Within SevenNet-0 (machine-learned potential), NbPd2Al in P4/mmm is found to have a volume per atom of 15.6 Å^3/atom.
Within r2SCAN, W$_2$Ba$_3$N$_6$ in I4/mmm is found to have a DOS within ~0.4 eV of E$_F$ of 0.125 states/eV per atom.
Within HSE06, InAg$_6$ in C2/m is found to have a ΔH$_f$ of -0.05 eV per atom.
KICl in P1 was studied in PBEsol+D3 (remark: doubtful: it includes the strain energy of another functional's geometry), where its ΔE$_{mix}$ vs. C2/m KCl$_2$ and C2/m KI$_2$ equals -7.359 meV/atom.
Within PET-OMat-S (machine-learned potential), Cu$_2$Ni$_3$La in P6/mmm (+2.4% biaxial strain in the (0001) plane) is found to have a min. optical phonon freq. at Γ (imag. as negative) of 52.70 cm-1.
Within optB86b-vdW, VS in Pnma is found to have a volume per atom of 13.4 Å^3/atom. Measurements on it find a volume of 14.11 Å³/atom (diffraction).
Pt$_9$FeMn$_2$ in P$\bar{3}$m1 was studied in LDA (remark: doubtful: it includes the strain energy of another functional's geometry), where its ΔH$_f$ equals -0.19 eV per atom.
Within HSE06, Zn$_2$Au$_2$Pd in R$\bar{3}$m (at 6 GPa) is found to have a min. optical phonon freq. at Γ (imag. as negative) of 103.8 cm-1.
L21 SnRu$_2$Zr (-0.5% biaxial strain in the (001) plane) was studied in MACE-MPA-0 (machine-learned potential), where its volume per atom equals 16.7 Å^3/atom.
AlGaP$_2$ in I$\bar{4}$2d was studied in PBEsol, where its ΔH$_f$ equals -0.49 eV per atom.
wurtzite gallium nitride in P6$_3$mc (+4.5% shear strain between [0001] and [1-100]) was studied in HSE06, where its calculated minimum direct band gap equals 3.067 eV. Experiment gives unstrained GaN (2H, P63mc) a band gap of 3.39 eV (direct).
Within HSE03, InAgTe$_2$O$_8$ in C2/m is found to have a calculated minimum direct band gap of 1.792 eV.
Within PBEsol, lithium hexafluorotitanate in P$\bar{3}$1m is found to have a Hill shear modulus of 40.91 GPa, an aggregate Young's modulus Y (VRH) of 101.1 GPa, an elastic constant C$_{11}$ of 107.4 GPa, an elastic constant C$_{12}$ of 31.52 GPa and an elastic constant C$_{13}$ of 42.45 GPa.
CoBa$_2$SbO$_6$ in Fm$\bar{3}$m was studied in r2SCAN-L (remark: not the ground state), where its magnetization M equals 0.40 μB/atom.
Sc3PS2 in C2/m was studied in BEEF-vdW, where its volume per atom equals 18.3 Å^3/atom.
CdMgSTe in R3m (-1% biaxial strain in the (0001) plane) was studied in PBEsol, where its E$_{strain}$ equals 1.519 meV/atom and its average in-plane stress (σ$_{xx}$ + σ$_{yy}$)/2 (tensile > 0) equals -0.834 GPa.